Calculated properties

Crystal	Symmetry	expt.	Functional	V/N [Å3/atom]
GaInMg3Te4	I-4m2	-	r2SCAN+rVV10	33.1
HfW2O8	P213	-	r²SCAN	17.5
Hf2MoOZr	P4/mmm	-	GGA-PBEsol	16.3
ordered Hg0.5Cd0.5Te	P3m1	-	r²SCAN	35.4
B4O8Si	Pmn21	-	r²SCAN	9.3
CsP2ScSe6	P312	-	r2SCAN+rVV10	33.0
Cu2Sb2Se3	P21/m	-	r2SCAN+rVV10	24.6
Br4CdTeZn2	I-4m2	-	r²SCAN	31.8
Al2Ge2SrZn2	P-3m1	-	r²SCAN	21.6
BrClCsInO3Te	P-1	-	HSE	26.0
ZnAlON	Pmc21	-	r²SCAN	11.0
lithium superoxide	R-3m	LiO2 (Fm-3m): volume = 8.59 Å³/atom (diffraction)	r²SCAN	9.0
Al2BiInSb2	Imm2	-	r2SCAN+rVV10	31.8
Sc3Se5Y2	P3m1	-	r²SCAN	21.9
cobalt monosulfide	P63mc	CoS (P63/mmc): volume = 12.66 Å³/atom (diffraction)	r²SCAN	17.9
Be2GeSe4	I-4	-	r2SCAN+rVV10	20.4
c-boron phosphide	-	volume = 11.77 Å³/atom (diffraction)	HSE	11.6
GaNaP2Sn	P63mc	-	HSE	23.1
ordered Ga0.75Al0.25	Cm	-	r²SCAN	19.3
elemental silver	Cmcm	Ag (Fm-3m): volume = 17.05 Å³/atom (293 K, diffraction)	r²SCAN	17.4
wolframite-type scandium tantalate	-	-	r²SCAN	11.6
O8TaV3	Immm	-	r2SCAN+U	10.4
Mn2O12SnTi3	Cmm2	-	r2SCANh	10.2
Sr8Be2GeSi5O16(BO3)4	P2	-	r²SCAN	12.4